Simulation summary

Compound & Symmetry & System & Method & Remark & Result & experiment \\
\hline
Ca6Mg19Al4 & F-43m & - & r2SCAN & - & heat of formation -0.1 eV/atom & - \\
potassium fluoride (KF) & P6₃/mmc & - & r²SCAN+rVV10 & - & heat of formation -2.9 eV/atom & KF (Fm-3m): formation enthalpy = -567 kJ/mol (298.15 K, National Bureau of Standards evaluated thermochemical data) \\
lithium copper oxide (LiCuO) & I4/mmm & - & HSEsol & - & magnetic moment 0.0 μ_B/atom & - \\
hafnium germanide (HfGe₂) & P6₂22 & - & PBEsol & - & compression modulus 129 GPa & - \\
Cu₁₇Al₁₆Si₄O₄₂ & Cm & - & r²SCAN+U+rVV10 & the magnetic order is undecided & magnetic moment 0.0 μ_B/atom & - \\
strontium chromium nitride (Sr₅Cr₂N₆) & C2/c & - & HSE06 & - & calculated smallest direct gap 1.43 eV & - \\
NaAgBeSiS₄ & Pc & - & HSE06 & - & calculated smallest direct gap 4.30 eV & - \\
V-Mn-Fe compound V₄Mn₃Fe & Im3̄m & (321) face & r2SCAN & - & surface energy γ 2.5 J/m2 & - \\
WSb₁₁As₁₂Te₃₆ & Pm & - & r²SCAN+rVV10 & - & calculated energy gap 0.2 eV & - \\
Sc-Nb-Al compound ScNb₂Al₃ & Cmmm & - & r2SCAN & - & magnetic moment 0.0 μ_B/atom & - \\
KBiTeO₆(21̄1̄2) surface & P312 & - & r2SCAN & - & surface energy γ 0.8 J/m2 & - \\
strontium copper magnesium oxide (Sr₇Cu₁₆MgO₂₄) & P1 & - & r²SCAN+U & - & V/N 13 Å3/atom & - \\
(N₂O)(SO₂F₂)₃(101̄) surface & P1 & - & r²SCAN+rVV10 & - & surface energy γ 0.1 J/m2 & - \\
Bi₂TeS₂ & R3m & - & rev-vdW-DF2 & - & V/N 29 Å3/atom & - \\
Bi₃Sc₃Mo₂Se₁₀S₃ & P312 & - & HSE06+D3 & - & magnetic moment 0.0 μ_B/atom & - \\
wolframite NiWO₄ & - & - & r²SCAN+U & - & ρ 7.91 g/cc; energy relative to competing phases -62 meV atom⁻¹ & - \\
potassium bismuth telluride (KBiTe₂) & C2/c & - & HSE06 with spin-orbit coupling & - & calculated energy gap 1.1 eV & - \\
Mo3Pt2N & P4132 & - & r2SCAN & - & heat of formation -0.4 eV/atom & - \\
Sr₄Sb₂O & I4mm & - & r2SCAN & - & ρ 4.71 g/cc; energy relative to competing phases -72 meV atom⁻¹; cohesive energy 3.97 eV/atom & - \\
copper zirconium oxide (Cu₂ZrO₄) & I4₁/a & (213) face & r²SCAN+U & - & surface energy γ 1.5 J/m2 & - \\
Sc₂In(AsO₄)₃ & Imma & - & r2SCAN & - & V/N 12 Å3/atom & - \\
barium aluminum niobium oxide (Ba₂AlNbO₆) & P6₃mc & - & r2SCAN & - & heat of formation -3.2 eV/atom & - \\
Nb-Al compound NbAl₁₂ & R3̄ & - & r2SCAN & - & G-modulus 43 GPa; Young modulus 113 GPa & - \\
Ag-Au-Zn compound Ag₃Au₆Zn & P2₁/m & - & r2SCAN & - & V/N 17 Å3/atom & - \\